DFT-HSE06 predicts that MgNi2O4 (C2/m) has a max. atomic spin moment ms of 0.914 μ_B.

DFT-r2SCAN predicts that the Cl_Cu⁰ defect in H₄CuBO₄Cl (P4/n) (44 atoms/cell) has a max. atomic spin moment ms of 0.750 μ_B.

PBEsol+SOC gives Mg₁₅PTe₁₆ (R3m) a max. atomic spin moment ms of 0.266 μ_B and a max. abs. orbital moment on a single atom of 0.001 μ_B.

DFT-r2SCAN predicts that the Fᵢ⁰ defect in CuSiF₆ (P1̄) (32 atoms/cell) has a max. atomic spin moment ms of 1.070 μ_B.

PBEsol+U gives perovskite URbO₃ a max. atomic spin moment ms of 0.872 μ_B. As measured, it has an ordered moment of 0.2 μB (for U, low-temperature neutron powder diffraction).

DFT-PBEsol gives Bi substituting for Sn in SnAl4O7 (Pmn21) (1 in 4) (remark: doubtful: two programs disagree under PBEsol) a max. atomic spin moment ms of 0.172 μ_B.

SOGGA gives a film, in (100) orientation, of MoCs₂OF₅ (film thickness ~10 Å, {110}-oriented with respect to the parent cubic axes, Br in place of the outermost F) a max. atomic spin moment ms of 0.849 μ_B.

optB88-vdW predicts that AlCrF₆ (P3̄1c) has a max. atomic spin moment ms of 2.725 μ_B.

r2SCAN+rVV10 gives the CoSrTeO₅ (110) surface (C2/c) (10.4 Å thick film) a max. atomic spin moment ms of 2.516 μ_B.

DFT-PBEsol predicts that the Br_O defect in OsAcCaO₆ (P312) (substituted fraction x = 1/18) (remark: doubtful: two programs disagree under PBEsol) has a max. atomic spin moment ms of 0.969 μ_B.

DFT (LDA) predicts that IrK₂F₆ (P3̄m1) has a max. atomic spin moment ms of 0.645 μ_B.

AM05 gives MnTiO₄ (P2₁/c) a max. atomic spin moment ms of 2.530 μ_B.

DFT-HSE06 gives Ga2CrAlO6 (R3) a max. atomic spin moment ms of 2.595 μ_B.

HSEsol predicts that hexagonal VCsCl₃ (remark: not the ground state) has a max. atomic spin moment ms of 2.638 μ_B. In the lab, it shows an ordered moment of 1.97 μB (for V, neutron diffraction).

BEEF-vdW gives As substituting for Te in Cs6OTe2 (Fm-3m) (12.5% As) (remark: doubtful: differences from other cells or methods may come from unequal k-meshes, smearings or other settings) a max. atomic spin moment ms of 0.319 μ_B.

DFT-PBEsol gives Rb2ReBr6 (Fm-3m) (remark: not the ground state) a max. atomic spin moment ms of 2.035 μ_B.

DFT (LDA) predicts that Sn₄Sr₈PO₁₅ (Cmm2) (remark: doubtful: the moment doesn't fit the electron count, so bands are partly filled on this k-mesh) has a max. atomic spin moment ms of 0.226 μ_B.

DFT-HSE06 predicts that MnRbP (P4/nmm) (remark: doubtful: the result may owe much to the strain of another method's geometry) has a max. atomic spin moment ms of 3.383 μ_B. When it is measured, the ordered moment is 3.87 μB (powder, for Mn, 12.5 K, neutron diffraction).

DFT-HSE06 gives the Ni₃Co₃Fe (0001) surface (P6₃/m) (10.0 Å thick film) a max. atomic spin moment ms of 3.313 μ_B.

HISS predicts that Magnéli phase Ti₆O₁₁ has a max. atomic spin moment ms of 0.643 μ_B.

DFT-HSE06 predicts that the Ga₃ZnCo₄ (112̄0) surface (R3̄m) (6.0 Å thick film) has a max. atomic spin moment ms of 1.798 μ_B.

DFT-HSE06 gives the double perovskite NiMnIn₂O₆ (010) surface (5.3 Å thick film) (remark: doubtful: the result may have an error that comes from the set-up or the analysis) a max. atomic spin moment ms of 2.704 μ_B.

DFT-HSE06 gives the BiCuTlCl₆ (100) surface (C2) (3.5 Å thick film) a max. atomic spin moment ms of 0.642 μ_B.

DFT-r2SCAN gives the Gd_Ta defect in TaBiBa₂O₆ (R3̄) (substituted fraction x = 1/4) a max. atomic spin moment ms of 6.787 μ_B.